Simulation summary

| Crystal | Space group | System | expt. | Functional | Remark | Result |
|---|---|---|---|---|---|---|
| yttrium bismuth telluride Y2BiTe | R-3m, No. 166 | (11-20)-oriented surface, 10.9 Å slab | - | LDA | - | density of states N(E) averaged over approximately E_F ± 0.2 eV 0.561 states/eV per atom |
| AgPS4 | P-1, No. 2 | neutral Ag vacancy (site 2 of 2), simulation box of 36 atoms | - | HLE17 | - | total spin magnetic moment of the cell 1.01 μB; largest atomic spin magnetic moment 0.289 μB |
| CaCoPdGe2 | I-4m2 | - | - | r²SCAN | - | density of states N(E) averaged over approximately E_F ± 0.4 eV 0.494 states/eV per atom; spin polarization around the Fermi energy -3.52 %; largest atomic spin magnetic moment 1.302 μB |
| Sc5ZrIn4 intermetallic | P4/mmm, No. 123 | - | - | SevenNet-l3i5 (machine-learned potential) | doubtful: it relaxed to a cell whose proportions differ from the given one's by over 8% | cell volume per atom 23 Å^3/atom |
| LaTa2Ir2 | I4/mmm | neutral Ir-on-Ta antisite, 25-atom cell, from the pure elements | - | optB88-vdW | doubtful: it includes the strain energy of another functional's geometry | formation energy E_f 0.4 eV |
| Sc2Co3Al intermetallic | - | (10-10)-oriented film, ~9 Å thick, indexed on the ordered crystal's axes | - | HSE12s | - | density of states N(E) averaged over approximately E_F ± 0.2 eV 0.383 states/eV per atom; spin polarization around the Fermi energy 10.09 %; largest atomic spin magnetic moment 2.012 μB |
| Ta3Sn | Pm-3n | Al substituting for Sn, 1 in 16 | - | GGA-PBEsol | - | density of states N(E) averaged over approximately E_F ± 0.4 eV 0.985 states/eV per atom |
| LiRuO3 | C2/m | N substituting for O (site 2 of 2), 5.56% N | - | r²SCAN | - | density of states N(E) averaged over approximately E_F ± 0.4 eV 0.419 states/eV per atom |
| copper phosphide CuP4 | P21/c, No. 14 | (010)-oriented surface, 4.8 Å slab | - | r2SCAN+D3(BJ)-ATM | - | surface energy per unit area 1.0 J m-2 |
| GdInO3 | Pnma | - | GdInO3 (P63cm): volume = 14.27 Å³/atom (273 K, diffraction) | GGA-PBEsol | - | cell volume per atom 13 Å^3/atom |
| MgNi5 intermetallic | Cmmm, No. 65 | (100)-oriented surface, 10.7 Å slab | - | GGA-PBEsol | - | work function 4.5 eV |
| ordered InP0.2As0.8(100) slab | I4/mmm, No. 139 | 7.9 Å slab | - | HSE | - | calculated band gap 0.0 eV |
| CaOCl | - | neutral O vacancy in a sheet, simulation box of 24 atoms | - | MS0 | - | electron affinity 3.4 eV |
| ordered GeSe0.5Te0.5 | R3m, No. 160 | Br at the Te position, 1 out of 7 | - | SCAN | - | calculated largest gap near E_F 0.689 eV; calculated E_LUMO − E_HOMO 0.000 eV |
| Ti5Pd intermetallic | Cmmm, No. 65 | W at the Ti position (site 2 of 3), 1 out of 20 | - | GGA-PBEsol | - | substitution energy E_sub 0.3 eV |
| lead cadmium mercury selenide PbCdHg2Se4 | I-42m, No. 121 | - | - | MACE-MPA-0 (machine-learned potential) | - | largest normal-mode wavenumber at the simulation cell's Brillouin-zone center 141.1 1/cm; E_mix (ref. PbCd3Se4 and PbHg3Se4, both I-42m) 3.369 meV/atom |